{"formula": "DyFe2Si2", "sg": "I4/mmm", "xc": "PBEsol", "density ρ [g/cm³]": 7.651, "mean nearest-neighbor separation [Å]": 2.400, "a-axis length [Å]": 3.901, "c-axis length [Å]": 9.421, "average Fe-site bond length (4 nearest neighbors) [Å]": 2.242}
{"formula": "PbGeO2", "sg": "P4mm", "xc": "rev-vdW-DF2", "bulk elastic modulus [GPa]": 42}
{"formula": "Fe2CoPtNi4", "sg": "Pmmm", "xc": "EAM (force field)", "Voigt–Reuss–Hill shear modulus [GPa]": 59.80, "isotropic Young's modulus in the Voigt–Reuss–Hill (VRH) scheme [GPa]": 160.9, "polycrystalline Poisson's ratio ν (Hill average)": 0.345, "polycrystalline longitudinal elastic wave velocity vl [km s⁻¹]": 4.797, "speed of sound (shear waves, polycrystal) [km s⁻¹]": 2.333, "ΘD (elastic) [K]": 347.3}
{"formula": "hexagonal lanthanum oxysulfide", "case": "biaxially strained by +0.75% in the (0001) plane", "xc": "RPBE", "calculated smallest direct gap [eV]": 3.421}
{"formula": "CHfN2Ti2", "sg": "P3m1", "xc": "PBEsol", "heat of formation [eV/atom]": -1.62}
{"formula": "LaSi2Ti", "sg": "Pmn21", "case": "biaxially strained by +1% in the (001) plane", "xc": "PBE", "V/N [A^3/atom]": 20.1}
{"formula": "O5SeV", "sg": "Pnma", "xc": "r2SCAN", "remark": "doubtful", "N(E) within ~0.4 eV of EF [states/eV per atom]": 0.153, "spin polarization near the Fermi level [%]": 99.50}
{"formula": "CoGe2Pd", "sg": "P21", "xc": "PET-OMat-S (machine-learned potential)", "heat of formation [eV/atom]": -0.22}
{"formula": "AlAsV6", "sg": "Pm-3", "xc": "PBE", "N(E) within ~0.2 eV of EF [states/eV per atom]": 1.486}
{"formula": "montroydite (mercury(II) oxide)", "sg": "Pnma", "case": "+1.5% shear deformation between [001] and [100]", "xc": "MACE-MPA-0+D3(BJ) (machine-learned potential)", "strain energy [meV/atom]": 0.098, "τ [GPa]": 0.124}
{"formula": "SrCd", "sg": "Pm-3m", "xc": "LDA (VWN)", "calculated bandgap [eV]": 0.00}
{"formula": "γ-CuTi", "sg": "P4/nmm", "case": "1.5 GPa", "xc": "PET-MAD-S 1.6 (machine-learned potential)", "V/N [A^3/atom]": 14.0, "measured": "CuTi (P4/nmm) at ambient pressure: volume 14.22 Å³/atom (diffraction)"}